DFT results

We ran HISS on monoclinic ordered PbSe$_{0.8}$Te$_{0.2}$ in No. 12 and found that its calculated E$_{g}$^dir is 0.964 eV, its G$_{VRH}$ is 30.57 GPa, its E$_{VRH}$ is 76.52 GPa, its Hill-averaged Poisson ratio is 0.251, its longitudinal wave velocity of the polycrystalline aggregate is 3.358 km/s and its transverse acoustic velocity v$_{T}$ in polycrystalline form is 1.935 km/s.
We ran vdW-DF-cx on trigonal HgMg$_{3}$Se$_{3}$Te in No. 156 (+2.4% (11$\bar{2}$0) biaxial strain, out-of-plane dimension fixed) and found that its calculated E$_{g}$^dir is 0.351 eV.
We ran HSEsol on AgGaSe2O8 in C2/m and found that its calculated E$_{g}$^dir is 3.293 eV.
We ran vdW-DF-cx on rhombohedral ordered MgSe$_{0.5}$Te$_{0.5}$ in No. 160 and found that its calculated E$_{g}$^dir is 1.873 eV.
When CrSi2 (P6222) is measured, the smallest direct gap is 0.67 eV (optical absorption). When C40 CrSi2 in P6222 is calculated with DFT-PBEsol, the calculated E$_{g}$^dir is 0.530 eV.
We ran r²SCAN+D3(BJ) on cubic SrCaAuSb in No. 216 (fixed SrCaAuBi cell) and found that its calculated E$_{g}$^dir is 0.781 eV.
We ran DFT-PBEsol on rhombohedral MgPb$_{2}$Ge$_{2}$S$_{5}$ in No. 160 (fixed MgPb$_{2}$Sn$_{2}$S$_{5}$ cell) and found that its calculated E$_{g}$^dir is 0.907 eV.
We ran DFT-HSE06 on rhombohedral H$_{4}$PbNCl$_{3}$ in No. 146 (sheared by +3.38% between the [1$\bar{1}$00] and [0001] axes) and found that its calculated E$_{g}$^dir is 3.770 eV.
Experimentally, MgGeN2 (Pna21) has a band gap of 4.28 eV (film, optical transmittance). We ran GLLB-SC on trigonal MgGeN$_{2}$ in No. 156 (uniaxial ε_[0001] = -3%, ε$_{⊥}$ = 0) and found that its calculated E$_{g}$^dir is 1.408 eV.
When ZnSiN2 in P3m1 is calculated with mTASK, the calculated E$_{g}$^dir is 1.881 eV.
We ran r²SCANh on Cs3Au2Br in Immm (at 2 GPa) and found that its calculated E$_{g}$^dir is 3.244 eV.
In experiments on WS2 (P63/mmc), the smallest direct gap is 1.97 eV (roughly, as the A exciton's energy, at an unstated temperature, by spectroscopic ellipsometry, on exfoliated multilayer flakes). We ran HSE06+D3 on 2H-WS2 in P63/mmc (+3.38% shear strain between [11-20] and [0001]) and found that its calculated E$_{g}$^dir is 2.324 eV, its elastic strain energy is 0.729 meV/atom and its tangential stress is 0.371 GPa.
Experimentally, unstrained InSe (P63/mmc) has a band gap of 1.28 eV. When beta-InSe in No. 194 (uniaxial strain ∥ [11$\bar{2}$0]: +1%) is calculated with TASK, the calculated E$_{g}$^dir is 1.464 eV.
We ran DD-RSH-CAM on BaAlGaB2O7 in R3 (+1.2% uniaxial strain along [11-20]) and found that its calculated E$_{g}$^dir is 8.904 eV.
We ran M06 on triclinic MgGa$_{2}$Te$_{3}$Se in No. 1 and found that its calculated E$_{g}$^dir is 2.888 eV.
When ZnSe (F-43m) is measured, the band gap is 2.7 eV (p-type). We ran GLLB-SC on sphalerite ZnSe (uniaxial strain ∥ [111]: -3%) and found that its calculated E$_{g}$^dir is 2.154 eV.